ScCsS2 [P6_3/mmc, no. 194], ε_[1-100] = -3%, uniaxial | LDA (remark: without LO-TO splitting) | highest optical phonon frequency at Γ 380 cm-1
InZrHf2C [P4/mmm, no. 123] | PBEsol (remark: without LO-TO splitting) | highest optical phonon frequency at Γ 591 cm-1
Cs5FrH2F4 [C2/m, no. 12] | r²SCAN+D3(BJ)-ATM | mean high-frequency relative permittivity 2.493 | direction-averaged n(0) 1.579
Sc3Na2CsSe6 [Cm, no. 8] | TASK | calculated band gap 2.40 eV
MgSeO4 [I-4, no. 82], (001) biaxial strain, ε = -0.75% | r2SCAN | calculated Eg^dir 5.029 eV
Ga5P2Sb3 [I-4m2, no. 119] | PBEsol | lowest optical phonon frequency at Γ (imaginary shown as negative) 44.64 cm-1 | lattice thermal conductivity (κxx + κyy + κzz)/3 at 300 K 15.27 W/(m·K) | in-plane (⊥ c) lattice thermal conductivity at 300 K 17.59 W/(m·K) | κl,avg (300 K, no isotope scattering) 15.58 W/(m·K)
Bi4Se4IBr2Cl [Cm, no. 8] | r²SCAN+D3(BJ) | ρ_calc 6.208 g cm⁻³ | average distance from each atom to its closest neighbor 2.894 Å | lattice parameter a 12.96 Å | b 8.287 Å | unit-cell parameter c 9.720 Å | cell angle beta (conventional cell) 130.9 deg
Zn2Sr3Ba [P4mm, no. 99] | HISS | density of electronic states g(E) within roughly 0.2 eV on either side of the Fermi level 0.850 states/eV per atom
CuLi5O4 [C2/m, no. 12], (100) biaxial strain, ε = -1.5% | HSE06 | lattice parameter a 4.653 Å | b 9.008 Å | unit-cell parameter c 4.521 Å | ρ_calc 2.941 g cm⁻³ | average distance from each atom to its closest neighbor 1.874 Å | smallest first-neighbour distance of oxygen 1.833 Å
Ca2TeH2 [I4/mmm] | PBEsol0 | calculated Eg^dir 3.187 eV
In6CdZn2Y3 [C2/m, no. 12] | r2SCAN | lowest optical phonon frequency at Γ (imaginary shown as negative) 44.16 cm-1
GaIrSc [P-6m2, no. 187] | PET-MAD-S 1.6 (machine-learned potential) | E_form -0.87 eV per atom
SrHfIrAl [F-43m] | r2SCAN | E_form -0.20 eV per atom
cubic ZrC, ε_[111] = +2%, uniaxial | r2SCAN | mean atomic volume 13.2 Å³ per atom [experiment: unstrained ZrC (Fm-3m): volume 12.98 Å³/atom (298 K, diffraction)]
SnHfCd2O6 [R3, no. 146], (0001) biaxial strain, ε = +3% | PBEsol | calculated band gap 1.69 eV
MoSi [Pm-3m, no. 221] | TM | mean atomic volume 13.9 Å³ per atom